Ca$_7$Si$_3$N$_2$ [P2/m]; r²SCAN; cell volume per atom 22.1 Å³/atom
Ba$_5$AgAu [P2$_1$/m]; r²SCAN; cell volume per atom 48.4 Å³/atom
Sr2N2F [C2/c]; r²SCAN; cell volume per atom 17.9 Å³/atom
C$_9$H$_{10}$O$_3$ [P2$_1$]; r2SCAN+rVV10; cell volume per atom 9.0 Å³/atom [observed: volume = 9.48 Å³/atom (122 K, diffraction)]